Simulation summary

Ag₈Al [C2/m] / TM / atomic volume 16.6 Å3/atom
SiSe2 [Ibam], -1.5% uniaxial strain along [100] / r2SCAN+D3(BJ) (remark: doubtful: it relaxed to a cell whose proportions differ from the given one's by over 8%) / atomic volume 27.9 Å3/atom; vs expt.: unstrained SiSe2 (Ibam): volume 28.28 Å³/atom (diffraction)
WAlO4 [P21/c] / DFT (PBEsol) / N(E) within ~0.4 eV of E_F 0.465 states/eV per atom
RuIn₃ [P4₂/mnm], (110) plane strained biaxially by +1.5%, remaining dimensions unchanged / DFT (PBEsol) / calculated E_g (direct) 0.506 eV
SiBi4Te7 [P-3m1] / DFT-LDA / calculated E_g (direct) 0.465 eV
Co₅Ni [Cmmm], +1.6% [100] uniaxial strain / r2SCAN+rVV10 / N(E) within ~0.2 eV of E_F 0.872 states/eV per atom / spin polarisation near the Fermi level -70.15 % / highest spin magnetic moment among all atomic sites 1.956 Bohr magnetons / strain energy per atom 0.961 meV atom⁻¹ / applied uniaxial stress (σ > 0 for tension) 2.043 GPa
BeFe2O4 [Pnma] / r2SCAN meta-GGA / magnetic moment 0.00 μB/atom
Sc₂PbSb [Cmcm] / DFT-LDA (remark: doubtful: it includes the strain energy of another functional's geometry) / enthalpy of formation -0.72 eV/atom
Ir3Co4 [R3m] / r2SCAN meta-GGA / magnetic moment 1.17 μB/atom
ordered Mg₀.₄Cd₀.₄Zn₀.₂Se [Imm2] / B3LYP / calculated E_g (direct) 2.738 eV
Sr₂VPtO₆ [Fm-3m] / DFT (PBEsol) / R(589 nm) 38.17 % / real refractive index (589 nm) 1.881 / extinction coefficient k at 589 nm 1.967 / real refractive index (193 nm) 1.746 / extinction coefficient k at 193 nm 1.037
Zn₄P₆N₁₂S [I-43m] / r2SCAN meta-GGA / calculated E_g (direct) 4.960 eV
Mn₄C₂PSe [P-6m2] / r2SCAN meta-GGA / atomic volume 11.6 Å3/atom
CdVO₃ [I4/mcm] / r2SCAN meta-GGA / magnetic moment 0.20 μB/atom; vs expt.: CdVO3 (Pnma): net moment 0.2 μB/atom (roughly, at 2 K, by SQUID magnetometry, on a polycrystal)
Y2C3N6 [C2/m], -1% uniaxial strain along [010] / r2SCAN meta-GGA / electron effective mass 0.80 m0
BaF₂ [P4/nmm], -1.5% [110] uniaxial strain, lateral dimensions fixed / PET-OMat-S (machine-learned potential) / strain energy per atom 0.765 meV atom⁻¹ / applied uniaxial stress (σ > 0 for tension) -0.894 GPa
In₂Al₂NAs₃ [Amm2] / r2SCAN meta-GGA (remark: doubtful: the average over energy may be far from the value at the Fermi level itself, and can even change the other way) / N(E) within ~0.2 eV of E_F 0.097 states/eV per atom
W3Hf2Ta3C8 [P2/m] / HSE12s / calculated energy gap 0.00 eV
AgCu8 [I4/mmm] / OFR2 / N(E) within ~0.2 eV of E_F 0.287 states/eV per atom
WSe₂ [P-6m2], under 1.5 GPa pressure / DFT-LDA / hole effective mass (harmonic mean over directions) 0.816 m0; vs expt.: WSe2 (monolayer, P63/mmc): hole mass 0.45 m_e (monolayer, temperature dependence of Shubnikov-de Haas oscillation amplitude)
ordered Zr₀.₅Ti₀.₅GeSe [P4mm] / r2SCAN meta-GGA / Hill shear modulus 72.83 GPa / isotropic Young's modulus in the Voigt–Reuss–Hill (VRH) scheme 178.8 GPa / elastic stiffness constant C11 210.9 GPa / elastic stiffness constant C12 65.07 GPa / elastic stiffness constant C13 69.19 GPa / elastic stiffness constant C33 163.1 GPa
CsKNa2Mg4As4 [I4mm] / HSE06 hybrid DFT / calculated energy gap 1.46 eV
HgRhF₆ [R-3] / HSE06 hybrid DFT / atomic volume 15.1 Å3/atom
BC₂V₆ [R-3], -1% (0001) biaxial strain / BEEF-vdW / N(E) within ~0.2 eV of E_F 0.792 states/eV per atom